DFT (r2SCAN) predicts that BiSbIn2O6 (R3) has a directionally averaged hole effective mass (harmonic mean) of 2.946 m0, a G_VRH of 29.45 GPa, a Young's modulus (Voigt–Reuss–Hill average) of 73.78 GPa, an ω_max(Γ) of the simulation cell of 664.5 cm-1, a VRH Poisson's ratio of 0.253 and an isotropic aggregate V_P of 3.510 km s⁻¹.
DFT (PBEsol) gives AgCa2Sb (Fm-3m, No. 225) (remark: without LO-TO splitting) a top zone-centre optical mode of 175 cm-1.
rMS-RPBEl gives CoTe2 (P-3m1, No. 164) a V/N of 22 Å³ per atom. As measured, CoTe2 (Pnnm) has a volume of 21.60 Å³/atom (diffraction).
MACE-MPA-0 (machine-learned potential) gives LaBaNO (R3m, No. 160) (under biaxial strain of +1.5% in the (10-10) plane) (remark: without LO-TO splitting) a top zone-centre optical mode of 404 cm-1.
WC gives Zn2MgLa (Amm2, No. 38) a V/N of 22 Å³ per atom.
PET-OMat-S (machine-learned potential) gives IrSnTe (P21/c) (-1.5% biaxial strain in the (001) plane) a V/N of 23 Å³ per atom.
DSH gives SeO3 (Pnna, No. 52) a computed minimum direct band gap of 3.950 eV.
MACE-MPA-0 (machine-learned potential) predicts that HgPb6Te7 (I4/mmm, No. 139) has a V/N of 35 Å³ per atom.
DFT (r2SCAN) predicts that SrCu2O2 (I41/amd) (+1.6% uniaxial strain along [110]) has a V/N of 15 Å³ per atom.
hybrid DFT (HSE06) gives In3S2 (R-3m, No. 166) an enthalpy of formation of -0.4 eV/atom.
vdW-DF3-opt1 gives In2AlSb3 (Cm) an enthalpy of formation of 0.0 eV/atom.
r2SCAN-L predicts that Pb2HgSe2Te (P-3m1) (remark: doubtful: the gap is so narrow that the bands may be inverted) has an electron band mass of 0.19 m0.
PET-OMAD-S (machine-learned potential) predicts that Sc3MgN (Pm-3m, No. 221) has a G_VRH of 60.45 GPa, a Young's modulus (Voigt–Reuss–Hill average) of 149.3 GPa, a second-order elastic constant C11 of 155.9 GPa, a second-order elastic constant C12 of 62.93 GPa, a second-order elastic constant C44 of 72.04 GPa and a VRH Poisson's ratio of 0.235.
DFT (PBEsol) gives WMoB (Cmcm, No. 63) (remark: doubtful) a ħω_p (directional average) of 5.560 eV.
DFT (PBEsol) predicts that ordered YIn0.5Ga0.5 (Amm2, No. 38) (remark: without LO-TO splitting) has a top zone-centre optical mode of 184 cm-1.
DFT (PBEsol) gives NiSrF6 (R-3m, No. 166) (external pressure of 4 GPa) a lowest zone-center optical phonon frequency (negative if imaginary) of -69.00 cm-1.